DFT (PBE) gives the (010) face of M'-O4TaY (film 11.1 angstroms in thickness) an ionisation energy of 7.54 eV.

DFT (PBEsol) predicts that the (10-10) face of wurtzite SeZn (film 6.9 angstroms in thickness) has an ionisation energy of 5.67 eV. Experiment gives SeZn (F-43m) an ionisation energy of 6.7 eV (approximate).

DFT (PBEsol) predicts that a sheet of WS2 (space group P63/mmc) (2 layers) has an ionisation energy of 5.31 eV. Experiment gives WS2 (R3m) an ionisation energy of 5.74 eV (film, 1 layer).

LAK predicts that the (0001) face of β-N4Si3 (space group P63/m, #176) (film 7.3 angstroms in thickness) has an ionisation energy of 6.02 eV.

r2SCAN meta-GGA predicts that the (11-20) surface of wurtzite SiGe (space group P63mc) (7.8 Å film, hydrogen-capped) has an ionisation energy of 4.90 eV.

DFT-LDA predicts that a 2D sheet of CdI2 (space group R3m, #160) (3-layer slab) has an ionisation energy of 6.42 eV.

DFT (PBEsol) gives the (11-20) surface of Al2PAs (space group R3m) (11.8 Å film) an ionisation energy of 5.51 eV.

r2SCAN+D3(BJ) predicts that the (110) surface of chalcopyrite CuGaSe2 (space group I-42d) (8.0 Å film) has an ionisation energy of 5.27 eV.

DFT-LDA gives a (110) thin film of HgSe (~9 Å thick) an ionisation energy of 5.38 eV.

DFT (PBEsol) gives the (001) face of beta-F2Sn (film 12.3 angstroms in thickness) an ionisation energy of 5.70 eV.

rSCAN gives the (100) face of AgFSSr (space group P4/nmm, #129) (film 8.1 angstroms in thickness) an ionisation energy of 4.03 eV.

DFT-LDA gives the (11-20) surface of SnGe3 (space group P3m1) (4.2 Å film, hydrogen-capped) an ionisation energy of 5.44 eV.

DFT (PBEsol) gives a sheet of Bi3SbSeSTe4 (remark: doubtful) an ionisation energy of 5.24 eV.

r2SCAN+rVV10 gives a 2D sheet of HfSSe (space group P3m1, #156) (2-layer slab) (remark: doubtful) an ionisation energy of 5.94 eV.

DFT (PBE) predicts that the (11-20) surface of MgZnO2 (space group R-3m) (9.0 Å film) has an ionisation energy of 4.81 eV.

DFT (PBE) gives a 2D sheet of GeSb2Se2Te2 (space group R3m, #160) (2-layer slab) (remark: doubtful) an ionisation energy of 5.57 eV.

HSE06 hybrid DFT predicts that the (110) face of HfSiTe4 (space group Cmc21, #36) (film 3.8 angstroms in thickness) has an ionisation energy of 5.59 eV.

PW91 gives the (010) face of Hf2MgO5 (space group Cmcm, #63) (film 10.3 angstroms in thickness) an ionisation energy of 7.14 eV.

MS2 predicts that a 2D sheet of Ge4H has an ionisation energy of 4.59 eV.

DFT-LDA gives the (11-20) face of SSeZn2 (space group P3m1, #156) (film 3.8 angstroms in thickness) an ionisation energy of 6.16 eV.

r2SCAN meta-GGA gives the (11-20) face of AlGa4N3P2 (space group R3m, #160) (film 5.1 angstroms in thickness) an ionisation energy of 5.36 eV.

PBE0@PBE predicts that the (001) face of S2Sn (space group Fd-3m, #227) (film 10.6 angstroms in thickness) has an ionisation energy of 7.02 eV. In experiments on S2Sn (2H polytype, hexagonal layered, P-3m1), the ionisation energy is 6.44 eV (single crystal, (001) face, 300 K, XPS valence band and secondary electron cut-off).

r2SCAN+D3(BJ)-ATM gives the (001) surface of rock-salt ScN (space group Fm-3m) (15.8 Å film) an ionisation energy of 3.68 eV.

DFT (PBEsol) predicts that the (100) surface of RbKS3 (space group Cmc21) (11.0 Å film) has an ionisation energy of 4.66 eV.

DFT (PBE) gives the (11-20) surface of InGa2Al2As5 (space group R3m) (6.2 Å film) an ionisation energy of 5.13 eV.

WC predicts that a (10-10) thin film of CdSe (thickness ~11 Å, Te replacing the outermost Se atoms) has an ionisation energy of 5.01 eV.

PBE+D3 gives the (010) face of GeO4Sn (space group Cmmm, #65) (film 10.0 angstroms in thickness) an ionisation energy of 7.16 eV.

DFT-LDA predicts that the (11-20) surface of CaPbS2 (space group R-3m) (6.1 Å film) has an ionisation energy of 4.13 eV.

DFT (PBE) gives the (001) face of BiZn (space group Pbca, #61) (film 4.1 angstroms in thickness) an ionisation energy of 3.92 eV.

PBE+D3(BJ) gives a (10-10) thin film of AlAs (thickness ~14 Å, P replacing the outermost As atoms) an ionisation energy of 5.69 eV.

revPBE predicts that the (110) face of Pb2SSe (space group P4/mmm, #123) (film 9.2 angstroms in thickness) has an ionisation energy of 4.32 eV.

DFT (PBEsol) predicts that the (100) face of anti-Ruddlesden–Popper As2Ca4O (space group I4/mmm, #139) (film 9.0 angstroms in thickness) has an ionisation energy of 3.05 eV.